Simulation summary

La$_{2}$ZnNiO$_{6}$ (R-3, #148) by r2SCAN -> clamped-ion dielectric permittivity ε(∞) 8.12, wavenumber of the lowest optical phonon at the Γ point 68 cm^-1, maximum zone-center phonon frequency with LO-TO splitting 659 cm^-1, average polar-mode frequency ⟨ω⟩ 177 cm^-1
NaTl$_{2}$PO$_{4}$ (P2$_{1}$/m, #11) by r2SCAN -> volume per atom 16.4 Å³/atom
IrO$_{2}$ (I4/m, #87) by r2SCAN -> density ρ 9.31 g/cm³, ΔE vs. competing phases 151 meV per atom, cohesion energy 5.07 eV atom⁻¹, density of states at the Fermi level 0.28 per eV per atom; vs measured: IrO2 (tetragonal, P42/mnm): density = 11.7 g/cm³ (298 K), cohesive energy = 4.6736 eV per atom (0 K)
ordered Na$_{0.5}$Li$_{0.5}$BF$_{4}$ (I-4m2, #119) by r2SCAN -> net magnetic moment μ 0.00 μ_B/atom
NaCa$_{4}$Al$_{3}$O$_{9}$ (R-3, #148) by r2SCAN -> volume per atom 13.4 Å³/atom
ferroelectric RbH2PO4 (Fdd2) by r2SCAN+rVV10 -> pressure derivative of the average refractive index (dn/dP) 12.53 10⁻³ per GPa, highest photoelastic stress coefficient 25.1 per TPa, highest AO figure of merit for longitudinal acoustic waves 6.71 10⁻¹⁵ s³/kg, largest Brillouin scattering figure of merit n⁷p²/ρv 145.8 10⁻⁹ m² s/kg
Li2BC (P63/mmc) by r2SCAN+rVV10 -> density ρ 1.53 g/cm³, ΔE vs. competing phases 18 meV per atom, cohesion energy 4.63 eV atom⁻¹, density of states at the Fermi level 0.14 per eV per atom
RhAsO (P2$_{1}$3, #198) by PBE -> volume per atom 13.7 Å³/atom
LaScN2 (R-3m, rhombohedral) by r2SCAN+rVV10 -> volume per atom 14.7 Å³/atom
anatase-type TaON by HSE06+D3 -> calculated minimum direct band gap 3.06 eV, density ρ 9.13 g/cm³, ΔE vs. competing phases 135 meV per atom; vs measured: TaON (C2/m): smallest direct gap = 2.59 eV (powder, optical)
SrAuSiH (P3m1, #156) by r2SCAN -> density ρ 7.14 g/cm³, ΔE vs. competing phases -16 meV per atom, density of states at the Fermi level 0.34 per eV per atom
Na$_{3}$TaS$_{4}$ (I-42m, #121) by r2SCAN+rVV10 -> density ρ 2.85 g/cm³, cohesion energy 4.28 eV atom⁻¹
Sn$_{6}$SiO$_{8}$ (F-43m, #216) by r2SCAN+rVV10 with independent particles and HSE06's gap, at 589 nm -> refractive-index anisotropy Δn at 589 nm (when below the direct energy gap) 0.000, sub-direct-gap refractive index n(589 nm) 2.42
CaOs$_{2}$P$_{2}$ (I4/mmm, #139) by r2SCAN -> formation energy -0.74 eV atom⁻¹
ThOsP (P4/nmm, #129) by r2SCAN -> density ρ 12.62 g/cm³, cohesion energy 6.61 eV atom⁻¹, density of states at the Fermi level 0.39 per eV per atom
half-Heusler TiIrAs by r2SCAN with spin-orbit coupling -> CB-edge spin splitting Δ$_{c}$ from r2SCAN 0.000 meV, r2SCAN spin splitting at the valence band maximum 1 meV, Δ$_{SO}$ (r2SCAN+SOC) 0.569 eV, CBM Rashba splitting parameter calculated with r²SCAN 0.01 eV Å, valley splitting at the valence band maximum (r2SCAN) 0.000 meV
In$_{3}$SbTe$_{2}$ (P-3m1, #164) by r2SCAN, for the best-conducting or the mean polarisation (remark: above a zero of ε1 at 1.40 eV that is too damped to count) -> lowest plasmon energy for the electric field along the most conductive direction or averaged over directions 14.08 eV
NaPdPS$_{4}$ (I4/mcm, #140) by r2SCAN -> clamped-ion dielectric permittivity ε(∞) 5.19, lowest optical phonon frequency 64 cm^-1, maximum zone-center phonon frequency with LO-TO splitting 612 cm^-1, largest principal refractive index 2.80, ⟨Z*⟩(Pd) 0.43 e
ScPtGe (Pnma, #62) by r2SCAN -> density ρ 9.97 g/cm³, ΔE vs. competing phases -98 meV per atom, cohesion energy 5.68 eV atom⁻¹, density of states at the Fermi level 0.37 per eV per atom
Na$_{2}$ZnSe$_{2}$ (Cmc2$_{1}$, #36) by r2SCAN+rVV10 -> density ρ 3.96 g/cm³, ΔE vs. competing phases 1 meV per atom, cohesion energy 2.98 eV atom⁻¹
Li$_{2}$BeSe$_{2}$ (P-4m2, #115) by r2SCAN+rVV10 -> lowest optical phonon frequency 116 cm^-1, maximum zone-center phonon frequency with LO-TO splitting 578 cm^-1, total hyperbolic bandwidth 207 cm^-1
SrY$_{5}$As$_{4}$ (P-3m1, #164) by r2SCAN+rVV10 -> volume per atom 28.8 Å³/atom
Na$_{4}$O(O$_{2}$) (C2/m, #12) by HSE06 -> calculated bandgap 3.78 eV
Ta2Te (P4/nmm) by optB86b-vdW -> density ρ 12.58 g/cm³, ΔE vs. competing phases -5 meV per atom, density of states at the Fermi level 0.81 per eV per atom